DFT-r2SCAN predicts that Sr2Cu3O4Br2 in I4/mmm (+0.5% uniaxial deformation along [001]) has a computed E_gap of 0.00 eV.

DFT (LDA) gives BP in P63/mmc an elastic stiffness coefficient c44 of 7.64 GPa and a ν_VRH of 0.233. Experiment gives BP (F-43m) a Poisson's ratio of 0.19.

DFT-r2SCAN predicts that cobaltosic oxide in Fd-3m (remark: doubtful: it includes the strain energy of another functional's geometry) has a formation enthalpy of -1.34 eV/atom. Measurements on it find a formation enthalpy of -892 kJ/mol (298 K, thermochemical tables).

GW (G₀W₀@PBEsol) gives ellisite (Tl3AsS3) in R3m (at 2 GPa) a computed direct gap Eg,dir of 1.282 eV.

SCAN gives a sheet of SnTe (remark: doubtful: it includes the strain energy of another functional's geometry) a formation enthalpy of -0.12 eV/atom.

PET-OMAD-S (machine-learned potential) gives SrAu2 intermetallic in P6/mmm (under biaxial strain of -1.5% in the (0001) plane) a total energy per atom referenced to zero strain of 5.540 meV atom⁻¹ and an avg. in-plane stress (+ = tension) of -2.486 GPa.

DFT (LDA) gives Ge4Se3Te in Pm (-1.2% biaxial strain in the (001) plane) (remark: doubtful: it relaxed to a cell whose proportions differ from the given one's by over 8%) an atomic volume of 22.2 Å³ per atom.

DFT (LDA) predicts that Na3ClI2 in P-3m1 (remark: without LO-TO splitting) has a maximum zone-center phonon frequency (no LO-TO splitting) of 212 cm⁻¹.

PET-MAD-S 1.6 (machine-learned potential) predicts that SiGe in R3m (+2.4% biaxial strain in the (0001) plane) (remark: without LO-TO splitting) has a maximum zone-center phonon frequency (no LO-TO splitting) of 437 cm⁻¹. When Si0.5Ge0.5 (diamond-type random alloy, Fd-3m) is measured, the highest zone-centre phonon is 490 cm⁻¹ (film, 300 K, Raman scattering).

PET-MAD-S 1.6 (machine-learned potential) predicts that CdZnW2O8 (cadmium zinc tungsten oxide) in P2 has a bulk elastic modulus of 133 GPa.

rev-vdW-DF2 gives ordered Mo0.25W0.75Te2 in Imm2 (-2.25% uniaxial deformation along [001]) a maximum first-shell bond length around tellurium of 2.737 angstrom and a mean transverse strain ε_trans of 0.453 %.

PW91 predicts that Cs2InSbBrCl5 in I4mm has a harmonic mean of the directional hole effective masses of 0.133 mₑ.